Simulation summary

formula & symmetry & case & measured & method & remark & result \\
\hline
MgCrBr6 & R-3 & - & - & r²SCAN & without LO-TO splitting & highest phonon wavenumber at q = 0 (without LO–TO splitting) 244 cm⁻¹ \\
ordered KMg0.5Cd0.5Bi & P-4m2 & - & - & r²SCAN & - & lowest ω_opt(Γ) (< 0 if imaginary) 41.12 cm⁻¹ \\
PtRuNi2Si2 & P4mm & - & - & PET-OMat-S (machine-learned potential) & - & incompressibility 214 GPa \\
Sc2CuSi2 & P4/mbm & - & - & HSE & - & calculated bandgap 0.00 eV \\
3R-WS2 & R3m & - & WS2 (P63/mmc): highest zone-centre phonon 438 cm⁻¹ (at 300 K, by infrared reflectance, on a pressed pellet) & HSE06+D3 & without LO-TO splitting & highest phonon wavenumber at q = 0 (without LO–TO splitting) 457 cm⁻¹ \\
SnSSe & I212121 & - & - & GGA-PBEsol & - & ΘD (elastic) 139.2 K \\
KNa5O2S & Cm & - & - & GGA-PBEsol & - & D_calc 1.879 g/cm³; average nearest-neighbor distance 2.350 Å; lattice constant a 6.144 Å; lattice parameter b 10.76 Å; c 5.857 Å; cell angle beta (conventional cell) 95.41 degrees \\
RbFeSe2 & C2/c & - & ordered moment 2.66 μB (for Fe, moment perpendicular to chain) & mTASK & - & largest local magnetic moment (spin contribution) 3.777 μB \\
ScZn2BiO6 & R3 & - & - & SevenNet-0 (machine-learned potential) & - & single-crystal elastic constant C44 41.71 GPa; Poisson's ratio νH in the Hill approximation 0.352; polycrystalline longitudinal sound velocity 5.690 km/s; S-wave velocity of the polycrystalline material 2.722 km/s; ΘD (elastic) 396.1 K \\
Hf2GaN & P63/mmc & - & - & r2SCAN+D3(BJ)-ATM & - & density of states within about 0.2 eV of the Fermi energy 0.276 states/eV per atom \\
Sr2RuH6 & Fm-3m & (001) biaxial strain, ε = +2% & - & r²SCAN & - & calculated smallest direct gap 2.568 eV \\
K2CoF2Br2 & C2/m & - & - & BEEF-vdW & - & cell volume per atom 24.3 Å³/atom \\
Cu7In & Fm-3m & - & - & GGA-PBEsol & without LO-TO splitting & highest phonon wavenumber at q = 0 (without LO–TO splitting) 264 cm⁻¹ \\
Rb2AuBr & Cmcm & - & - & PET-MAD-S 1.6 (machine-learned potential) & without LO-TO splitting & highest phonon wavenumber at q = 0 (without LO–TO splitting) 113 cm⁻¹ \\
Y6O & P-31m & - & - & SevenNet-l3i5 (machine-learned potential) & - & incompressibility 36 GPa \\
ordered In0.4Al0.6P & I-4m2 & - & - & r²SCAN & - & lowest ω_opt(Γ) (< 0 if imaginary) 61.11 cm⁻¹ \\
HfSn2SiO8 & Cmm2 & - & - & DFT-LDA & - & harmonic mean of the directional hole effective masses 1.681 mₑ \\
zinc-blende SiGe & F-43m & - & - & DFT-LDA & - & cell volume per atom 20.8 Å³/atom \\
silver aluminium oxide & P63/mmc & - & - & GGA-PBEsol & - & Voigt–Reuss–Hill shear modulus 63.64 GPa; E_Hill 169.9 GPa; ΔE relative to R-3m 0.02 meV per atom; Poisson's ratio νH in the Hill approximation 0.335 \\
IrAg2Cu3 & P2/m & - & - & HSE & - & cell volume per atom 14.1 Å³/atom \\
1T-niobium(IV) selenide & - & - & - & r2SCAN+D3(BJ) & - & lowest ω_opt(Γ) (< 0 if imaginary) 153.5 cm⁻¹ \\
MgPtP & P-6m2 & - & - & SCAN & - & E_form -0.81 eV/atom \\
ordered Mg0.5Hg0.5Se & P-4m2 & (001) biaxial strain, ε = +3.6% & - & RS-DDH & - & calculated bandgap 1.32 eV \\
AgCu8 & I4/mmm & (001) biaxial strain, ε = +1.6% & - & PET-OMAD-S (machine-learned potential) & - & elastic strain energy 1.458 meV per atom; mean in-plane stress (negative in compression) 1.250 GPa \\
FeSeS & Pmn21 & +0.75% shear strain between [010] and [001] & - & PET-OMat-S (machine-learned potential) & - & lattice thermal conductivity at 300 K, averaged over x, y and z 24.06 W/m·K; orientation-averaged phonon thermal conductivity at 300 K for isotopically pure material 26.69 W/m·K \\
Sr2PdPt & R3m & - & - & HSE & - & incompressibility 25 GPa \\
Heusler FeCo2Ge & Fm-3m & - & formation enthalpy -46 kJ/mol, or -0.12 eV per atom (give or take 0.022, at 298 K, by direct synthesis calorimetry) & r2SCAN+rVV10 & - & E_form -0.24 eV/atom \\
VTi2Se6 & R-3 & - & - & GGA-PBEsol & - & density of states within about 0.2 eV of the Fermi energy 0.513 states/eV per atom; near-EF spin polarization 60.14 %; largest local magnetic moment (spin contribution) 1.433 μB \\
Ta2AuAl & I4/mmm & - & - & r²SCAN & - & density of states within about 0.2 eV of the Fermi energy 0.536 states/eV per atom; Fermi velocity averaged over the Fermi surface 4.706 10⁵ m/s; direction-averaged ωp 5.469 eV; free-carrier plasma energy in the ab plane 6.121 eV; direction-averaged ρλ 11.51 10⁻¹⁶ Ω m²; in-plane ρλ product 9.560 10⁻¹⁶ Ω m² \\
silver thioaluminate & R-3m & uniaxially strained by -3.6% along [1-100], zero transverse strain & AgAlS2 (I-42d): band gap 3.19 eV (the energy of the direct band-edge exciton, at 300 K, by thermoreflectance spectroscopy, on a single crystal) & r2SCAN50 & - & calculated bandgap 4.91 eV \\
Au7Sn & Fm-3m & - & - & HSE & - & lowest ω_opt(Γ) (< 0 if imaginary) 35.02 cm⁻¹ \\
Ti2Te & P63/mmc & - & - & SOGGA & - & cell volume per atom 19.2 Å³/atom \\